Computed values

| compound | space group | method | remark | result | measured |
|---|---|---|---|---|---|
| B2 CoZr | - | DFT-PBE | - | cell volume per atom 16 Å^3/atom | volume = 16.09 Å³/atom (diffraction) |
| Cu2NiSn | Fm-3m | BEEF-vdW | - | cell volume per atom 14 Å^3/atom | volume = 13.26 Å³/atom (diffraction) |
| SnVRh2 | No. 139 | PBE+D3 | - | cell volume per atom 15 Å^3/atom | volume = 15.04 Å³/atom (diffraction) |
| SrAuSi3 | I4mm | RPBE | - | cell volume per atom 20 Å^3/atom | - |
| MnI2 | P-3m1 | r²SCAN+D3 | D3 may have made this false | cell volume per atom 34 Å^3/atom | - |
| ilmenite-type TiMnO3 | - | r²SCAN+D4 | in its own antiferromagnetic order | net magnetization 0.0 Bohr magnetons per atom | - |
| ferroselite (FeSe2) | - | revPBE | - | formation energy -0.2 eV/atom | formation enthalpy = -108.7 kJ/mol (powder, 298.15 K, assessed thermochemical data) |
| hcp Tc | P63/mmc | B3LYP | - | bulk modulus B0 306 GPa | bulk modulus = 288 GPa (X-ray diffraction in a diamond anvil cell to 67 GPa) |
| celestite (SrSO4) | - | hybrid DFT (HSE06) | - | high-frequency relative permittivity 2.58 | - |
| WCaO4 | No. 88 | PBE+D3 | the highest polar mode's | transverse optical phonon frequency at the Γ point 775 cm⁻¹ | - |
| wurtzite ZnO | P63mc | revPBE+D3 | the highest polar mode's | transverse optical phonon frequency at the Γ point 383 cm⁻¹ | zone-centre TO phonon = 378 cm⁻¹ (wurtzite, single crystal, 298 K, A1, Raman scattering) |
| CoP | Pnma | DFT (LDA) | - | site-resolved spin magnetic moment of Co 0.00 Bohr magnetons | - |